Calculated properties

r²SCAN predicts that V12Al3Ge (Pmmm) has a fractional change in magnetic moment per fractional change in volume of 7.31 and a K of 130 GPa. r²SCAN gives monoclinic Mn2Pt4Zn3 (C2/m, #12) a fractional change in magnetic moment per fractional change in volume of 0.41 and a K of 171 GPa. r²SCAN gives rhombohedral Ti2FeCoSb2 (R3m, #160) a fractional change in magnetic moment per fractional change in volume of 3.87 and a K of 128 GPa. r²SCAN predicts that tetragonal Cr2Al (I4/mmm, #139) has a fractional change in magnetic moment per fractional change in volume of 1.62 and a K of 117 GPa. r²SCAN predicts that trigonal Sc9Ga3O2 (P-3m1, #164) has a fractional change in magnetic moment per fractional change in volume of 0.97 and a K of 93.8 GPa. r2SCAN+U predicts that CaLaMn2O6 (Pmn21) has a fractional change in magnetic moment per fractional change in volume of 0.46 and a K of 180 GPa. Experimentally, La0.5Ca0.5MnO3 (alloy, orthorhombic perovskite, Pnma) has a bulk modulus of 172 GPa (300 K, synchrotron powder XRD in diamond anvil cell). r²SCAN predicts that orthorhombic TbGa (Cmcm, #63) (remark: 4f moments left out) has a fractional change in magnetic moment per fractional change in volume of -0.70 and a K of 71.6 GPa. r2SCAN+U gives orthorhombic Ag2FeO4 (Fddd, #70) a fractional change in magnetic moment per fractional change in volume of 0.09 and a K of 76.3 GPa. r²SCAN gives antiperovskite Mn3NiN (Pm-3m, #221) a fractional change in magnetic moment per fractional change in volume of 0.87 and a K of 137 GPa. r²SCAN gives cubic Sc12Ni6Sn (Im-3, #204) a fractional change in magnetic moment per fractional change in volume of 0.94 and a K of 81.5 GPa. r²SCAN gives orthorhombic YCoIr (Imma, #74) a fractional change in magnetic moment per fractional change in volume of 1.22 and a K of 156 GPa. r²SCAN predicts that TaCoGa (P-62m) has a fractional change in magnetic moment per fractional change in volume of 1.06 and a K of 206 GPa.